First-principles data

Calculations on the (100) surface of GaAl4P5 [I-4m2] (7.8 Å film) with MACE-MPA-0+D3(BJ) (machine-learned potential) yield a surface formation energy of 1.1 J/m².
Calculations on monoclinic barium silver copper oxide (BaAgCuO₂) [C2/c] with DFT (PBE) yield an a-axis lattice constant of 8.356 Å, a b-axis lattice constant of 8.341 Å, a density of 6.254 g cm⁻³, a mean distance to the closest neighbouring atom of 2.041 Å, a conventional-cell β of 127.1 degrees and an average distance between Ag and its 2 nearest neighbours of 2.111 Å.
With MACE-MPA-0+D3(BJ) (machine-learned potential), we obtain for hexagonal La2O2S [P-3m1] a formation energy per atom of -3.4 eV per atom. When it is measured, the formation enthalpy is -1724 kJ/mol (powder, average of compiled experimental values).
Calculations on A15 Nb₃Sb with MACE-MPA-0 (machine-learned potential) yield a formation energy per atom of -0.3 eV per atom.
With DFT (PBEsol), we obtain for HfZr2N3 [C2/m] a density of states within about 0.4 eV of the Fermi energy of 0.320 states/eV per atom.
With PW91, we obtain for a (111) slab of copper (about 10 Å thick, with Au for the outermost Cu) a computed bandgap energy of 0.0 eV.
Calculations on CSi3 [R3m] with DFT (PBEsol) yield an a-axis lattice constant of 3.309 Å, a unit-cell parameter c of 17.98 Å, a density of 2.812 g cm⁻³, a mean distance to the closest neighbouring atom of 2.013 Å and a min. internuclear distance of 1.906 Å.
Calculations on Zr substituting for Sc in ScAl3O6 [R3] (1 in 4) with WC yield a net magnetic moment of the simulation cell (spin only) of 1 μB and a largest atomic spin magnetic moment of 0.383 μB.
With PBE0@PBE, we obtain for a neutral O vacancy defect (Vac_O) (site 1 of 6) in monoclinic ordered Ga₀.₅Al₁.₅O₃ [Cm] (30-atom cell) a computed width of the largest electronic gap close to E_F of 4.344 eV and a computed energy gap between occupied and unoccupied states of 4.344 eV. Measurements on Ga0.5Al1.5O3 (alloy, R-3c) find a band gap of 7.88 eV (film, XPS energy-loss onset).
With vdW-DF-C09, we obtain for a (100)-oriented orthorhombic Ni-Ga-Bi compound Ni₂GaBi surface [Pmn2₁] (4.0 Å film) a work function Φ of 4.3 eV.
With DFT (PBEsol), we obtain for the (010) surface of HfZrCN [P21/m] (8.1 Å film) a density of states within about 0.2 eV of the Fermi energy of 0.260 states/eV per atom.
Calculations on Ge incorporated on the Sb sublattice (Ge_Sb) in triclinic Bi₄Sb₂Te₉ [P1̄] (1 in 4) with r2SCAN+rVV10 yield a substitutional energy of 0.5 eV.
With DFT (PBEsol), we obtain for a neutral O interstitial defect (Oᵢ) in perovskite potassium trifluoromagnesate [Pm3̄m] (40-atom cell) a computed width of the largest electronic gap close to E_F of 3.333 eV and a computed energy gap between occupied and unoccupied states of 3.333 eV.
With DFT (PBEsol), we obtain for hexagonal molybdenum monoarsenide [P6₃/mmc] a density of states within about 0.4 eV of the Fermi energy of 0.475 states/eV per atom.
With PET-OMat-S (machine-learned potential), we obtain for Ga incorporated on the Sn sublattice (Ga_Sn) in rhombohedral ordered Sn₀.₅Ge₀.₅ [R3̄m] (1 in 14) a substitutional energy of 0.0 eV.
Calculations on Mn2CoNi [P4/mmm] with PW91 yield a magnetization M of 2.2 Bohr magnetons per atom.
With rev-vdW-DF2, we obtain for I incorporated on the Se sublattice (I_Se) (site 3 of 3) in trigonal ordered TiSe₁.₅Te₀.₅ [P3m1] (1 in 12) a substitutional energy of -0.1 eV.
With MS2, we obtain for trigonal PtCo₄Ru₂Ge₂Si₂ [P3m1] a magnetization M of 0.4 Bohr magnetons per atom.
With r2SCAN meta-GGA, we obtain for a neutral K vacancy defect (Vac_K) (10-fold site) in rhombohedral potassium cadmium phosphide (K₄CdP₂) [R3̄m] (28-atom cell) an average outward breathing displacement of the defect's nearest neighbours of -0.116 Å and a max. displacement of host atoms of 0.407 Å.
Calculations on Si substituting for Ga (site 1 of 2) in In2GaAs3 [P3m1] (1 in 6) with DFT (PBE) yield an a-axis lattice constant of 4.274 Å, a unit-cell parameter c of 20.97 Å, a ⟨d⟩ from the doped site to its 4 NNs of 2.460 Å and a ΔV_atom/V_atom of 0.083 %.
Calculations on a (112̄0)-oriented rhombohedral In₅P₂AsSb₂ surface [R3m] (6.5 Å film) with MACE-MPA-0 (machine-learned potential) yield a surface formation energy of 0.4 J/m².
With LAK, we obtain for a neutral C vacancy defect (Vac_C) (next to 2 Hf and 4 Zr) in orthorhombic ordered Hf₀.₅Zr₀.₅C [Pmmn] (32-atom cell) a density of states within about 0.4 eV of the Fermi energy of 0.165 states/eV per atom.
Calculations on α-calcium metal with SevenNet-0 (machine-learned potential) yield a volume per atom of 42 Å³/atom. In the lab, it shows a volume of 43.63 Å³/atom (299 K, diffraction).
With DFT (PBE), we obtain for a neutral N vacancy defect (Vac_N) in rhombohedral Zr₃CN [R3c] (30-atom cell, from the pure elements) a ΔE_f of 3.4 eV.